Calculated properties

compound, symmetry, case, theory, remark, result, experiment
C6H14Se5, "C2, No. 5", under an applied pressure of 3 GPa, HSE06+D3, -, a 11.74 angstrom; cell length b 7.420 angstrom; unit-cell edge length c 8.071 angstrom; mass density 2.948 g/cc; nearest-neighbor distance averaged over all atoms 1.258 angstrom, -
LaZn4, "Cmcm, No. 63", -, DFT (r2SCAN), -, a 6.287 angstrom; cell length b 10.20 angstrom; unit-cell edge length c 6.035 angstrom; mass density 6.874 g/cc; nearest-neighbor distance averaged over all atoms 2.657 angstrom; shortest Zn nearest-neighbour distance 2.481 angstrom, "a = 6.34, b = 10.312, c = 6.122 Å (296 K, diffraction, on the paper's own axes)"
K3NaAg2SbBi, Pm, Pm order with 52% unlike pairs, hybrid DFT (HSE06), -, a 6.872 angstrom; cell length b 6.191 angstrom; unit-cell edge length c 6.498 angstrom; mass density 4.219 g/cc; nearest-neighbor distance averaged over all atoms 3.126 angstrom, -
C14H10N4S4, "C2/m, No. 12", -, r2SCAN+D3(BJ), -, a 27.41 angstrom; cell length b 3.254 angstrom; unit-cell edge length c 7.934 angstrom; mass density 1.729 g/cc; nearest-neighbor distance averaged over all atoms 1.203 angstrom; β angle of the conventional unit cell 100.2 degrees, -
HgZnSSe, "Cm, No. 8", -, hybrid DFT (HSE06), -, a 15.08 angstrom; cell length b 4.094 angstrom; unit-cell edge length c 7.131 angstrom; mass density 6.397 g/cc; nearest-neighbor distance averaged over all atoms 2.459 angstrom; β angle of the conventional unit cell 117.2 degrees, -
Ta5VCr2, "I4/mmm, No. 139", -, DFT (r2SCAN), -, a 4.427 angstrom; unit-cell edge length c 12.92 angstrom; mass density 13.90 g/cc; nearest-neighbor distance averaged over all atoms 2.709 angstrom; shortest Ta nearest-neighbour distance 2.678 angstrom; longest center-to-vertex distance in the Ta coordination polyhedron 3.435 angstrom, -
Sn3Pt2Se10, "P-3m1, No. 164", biaxially strained by -2% in the (0001) plane, r2SCAN+D3(BJ), -, a 3.709 angstrom; unit-cell edge length c 29.82 angstrom; mass density 7.177 g/cc; nearest-neighbor distance averaged over all atoms 2.612 angstrom; shortest Sn nearest-neighbour distance 2.680 angstrom; longest center-to-vertex distance in the Sn coordination polyhedron 2.683 angstrom, -
MoSbBi, "C2/m, No. 12", -, r2SCAN+rVV10, -, a 4.578 angstrom; cell length b 4.578 angstrom; unit-cell edge length c 14.65 angstrom; mass density 9.343 g/cc; nearest-neighbor distance averaged over all atoms 2.874 angstrom; β angle of the conventional unit cell 98.96 degrees, -
Co3Al2, "P4/mmm, No. 123", biaxially strained by +0.5% in the (001) plane, DFT (PBEsol), -, a 2.814 angstrom; unit-cell edge length c 14.09 angstrom; mass density 6.870 g/cc; nearest-neighbor distance averaged over all atoms 2.433 angstrom; shortest Al nearest-neighbour distance 2.441 angstrom; longest center-to-vertex distance in the Al coordination polyhedron 2.449 angstrom, -
rock-salt InN, Fm-3m, -, DFT (PBEsol), -, a 4.650 angstrom; mass density 8.510 g/cc; nearest-neighbor distance averaged over all atoms 2.325 angstrom; shortest In nearest-neighbour distance 2.325 angstrom; longest center-to-vertex distance in the In coordination polyhedron 2.325 angstrom, InN (P63mc): density = 6.81 g/cm³ (298 K)
Sc3PtNi2, "P4/mmm, No. 123", -, DFT (r2SCAN), -, a 3.193 angstrom; unit-cell edge length c 9.602 angstrom; mass density 7.586 g/cc; nearest-neighbor distance averaged over all atoms 2.749 angstrom, -
CoAu5In2Bi2, "P3m1, No. 156", under an applied pressure of 2 GPa, DFT (r2SCAN), -, a 4.470 angstrom; unit-cell edge length c 12.36 angstrom; mass density 13.14 g/cc; nearest-neighbor distance averaged over all atoms 2.738 angstrom; shortest Au nearest-neighbour distance 2.727 angstrom; longest center-to-vertex distance in the Au coordination polyhedron 3.489 angstrom, -
HfTi2Fe3Co3Ga3, "Imm2, No. 44", -, DFT (r2SCAN), -, a 4.118 angstrom; cell length b 12.36 angstrom; unit-cell edge length c 5.832 angstrom; mass density 9.261 g/cc; nearest-neighbor distance averaged over all atoms 2.488 angstrom, -
Ce2O2Cl5, "Cmmm, No. 65", -, DFT (r2SCAN), -, a 8.503 angstrom; cell length b 13.93 angstrom; unit-cell edge length c 4.118 angstrom; mass density 3.333 g/cc; nearest-neighbor distance averaged over all atoms 2.471 angstrom; shortest Cl nearest-neighbour distance 2.784 angstrom, -
Sn2TiO4, "P42/mbc, No. 135", biaxially strained by +3% in the (001) plane, DFT (r2SCAN), -, a 8.797 angstrom; unit-cell edge length c 5.874 angstrom; mass density 5.104 g/cc; nearest-neighbor distance averaged over all atoms 2.023 angstrom; shortest O nearest-neighbour distance 1.981 angstrom; longest center-to-vertex distance in the O coordination polyhedron 2.256 angstrom, "unstrained Sn2TiO4 (P42/mbc): a = 8.492, c = 5.923 Å (X-ray diffraction)"
SnCdTeSe, P4/mmm, -, DFT (r2SCAN), -, a 4.316 angstrom; unit-cell edge length c 5.929 angstrom; mass density 6.580 g/cc; nearest-neighbor distance averaged over all atoms 2.965 angstrom; shortest Cd nearest-neighbour distance 2.965 angstrom; longest center-to-vertex distance in the Cd coordination polyhedron 3.052 angstrom, -
Pt6GeSi2, Fmmm, -0.8% biaxial strain in the (001) plane, DFT (r2SCAN), -, a 5.553 angstrom; cell length b 6.007 angstrom; unit-cell edge length c 16.93 angstrom; mass density 15.29 g/cc; nearest-neighbor distance averaged over all atoms 2.474 angstrom; shortest Si nearest-neighbour distance 2.468 angstrom, -
Pb7S5Se2, "C2/m, No. 12", -, hybrid DFT (HSE06), -, a 18.57 angstrom; cell length b 4.262 angstrom; unit-cell edge length c 10.44 angstrom; mass density 7.667 g/cc; nearest-neighbor distance averaged over all atoms 2.995 angstrom; β angle of the conventional unit cell 112.0 degrees, -
A15 Mo3Pt, -, -, DFT (r2SCAN), -, a 4.990 angstrom; mass density 12.91 g/cc; nearest-neighbor distance averaged over all atoms 2.569 angstrom, a = 4.987 Å (diffraction)
Co4Pt3Mn2, C2/m, -3.6% biaxial strain in the (001) plane, DFT (PBEsol), -, a 10.65 angstrom; cell length b 3.516 angstrom; unit-cell edge length c 6.055 angstrom; mass density 14.26 g/cc; nearest-neighbor distance averaged over all atoms 2.435 angstrom; shortest Pt nearest-neighbour distance 2.521 angstrom, -
SnSi6C3Ge4, "Cm, No. 8", uniaxially strained by -0.75% along [100], DFT (PBEsol), -, a 10.87 angstrom; cell length b 3.187 angstrom; unit-cell edge length c 13.12 angstrom; mass density 4.508 g/cc; nearest-neighbor distance averaged over all atoms 2.132 angstrom; shortest Ge nearest-neighbour distance 2.304 angstrom, -
Cs2MgSnTe4, I-42m, -, DFT (PBEsol), -, a 9.051 angstrom; unit-cell edge length c 7.394 angstrom; mass density 5.040 g/cc; nearest-neighbor distance averaged over all atoms 3.017 angstrom, -
GeSn8C, "R3m, No. 160", under an applied pressure of 0.5 GPa, DFT (r2SCAN), -, a 4.363 angstrom; unit-cell edge length c 54.34 angstrom; mass density 5.752 g/cc; nearest-neighbor distance averaged over all atoms 2.594 angstrom; shortest C nearest-neighbour distance 2.189 angstrom; longest center-to-vertex distance in the C coordination polyhedron 2.189 angstrom, -
Fe3B (triiron boride), "I-42m, No. 121", biaxially strained by +1.5% in the (001) plane, DFT (PBEsol), -, a 8.556 angstrom; unit-cell edge length c 4.105 angstrom; mass density 7.885 g/cc; nearest-neighbor distance averaged over all atoms 2.125 angstrom; shortest B nearest-neighbour distance 2.112 angstrom; longest center-to-vertex distance in the B coordination polyhedron 2.156 angstrom, "unstrained Fe3B (tetragonal, I-4): density = 7.3 g/cm³ (theoretical density)"
RaAs2O6, "P-31m, No. 162", -, hybrid DFT (HSE06), -, a 4.905 angstrom; unit-cell edge length c 6.030 angstrom; mass density 6.236 g/cc; nearest-neighbor distance averaged over all atoms 1.939 angstrom, -
ScMnPt2, P4/mmm, -1.2% biaxial strain in the (001) plane, DFT (PBEsol), -, a 4.013 angstrom; unit-cell edge length c 3.768 angstrom; mass density 13.41 g/cc; nearest-neighbor distance averaged over all atoms 2.752 angstrom; shortest Mn nearest-neighbour distance 2.752 angstrom; longest center-to-vertex distance in the Mn coordination polyhedron 2.837 angstrom, -
C10H14FeN4O12, "P-1, No. 2", under an applied pressure of 2 GPa, r2SCAN+rVV10, doubtful: two programs disagree under rVV10, a 4.876 angstrom; cell length b 7.513 angstrom; unit-cell edge length c 9.296 angstrom; shortest Fe nearest-neighbour distance 2.012 angstrom; longest center-to-vertex distance in the Fe coordination polyhedron 2.129 angstrom, "C10H14FeN4O12 (P-1): a = 5.036, b = 9.626, c = 8.128 Å (292 K, X-ray diffraction, on the paper's own axes)"
CO2, R-3c, at 3 GPa, HSE06+D3, -, a 9.383 angstrom; unit-cell edge length c 11.58 angstrom; mass density 1.986 g/cc; nearest-neighbor distance averaged over all atoms 1.160 angstrom; shortest O nearest-neighbour distance 1.160 angstrom; longest center-to-vertex distance in the O coordination polyhedron 1.160 angstrom, "CO2 (dry ice, Pa-3) at ambient pressure: density = 1.563 g/cm³"
La4PtSe3, "Cmmm, No. 65", uniaxially strained by -1% along [010], DFT (r2SCAN), -, a 8.738 angstrom; cell length b 12.29 angstrom; unit-cell edge length c 4.244 angstrom; mass density 7.199 g/cc; nearest-neighbor distance averaged over all atoms 3.010 angstrom; shortest Se nearest-neighbour distance 3.045 angstrom, -
Sc2W2BC2, "P1, No. 1", biaxially strained by -0.8% in the (001) plane, DFT (r2SCAN), -, a 5.711 angstrom; cell length b 6.329 angstrom; unit-cell edge length c 6.397 angstrom; mass density 8.850 g/cc; nearest-neighbor distance averaged over all atoms 2.139 angstrom; shortest C nearest-neighbour distance 2.022 angstrom, -
U2N2Te, "I4/mmm, No. 139", -, DFT (PBEsol), -, a 3.829 angstrom; unit-cell edge length c 12.37 angstrom; mass density 11.57 g/cc; nearest-neighbor distance averaged over all atoms 2.451 angstrom; shortest U nearest-neighbour distance 2.230 angstrom; longest center-to-vertex distance in the U coordination polyhedron 2.230 angstrom, "a = 3.963 Å, density = 10.64 g/cm³ ((Na0.25Bi0.75)2O2Cl type, X-ray density)"
KFeF6, "R-3, No. 148", -, DFT (PBEsol), -, a 7.355 angstrom; unit-cell edge length c 7.101 angstrom; mass density 3.129 g/cc; nearest-neighbor distance averaged over all atoms 1.899 angstrom, -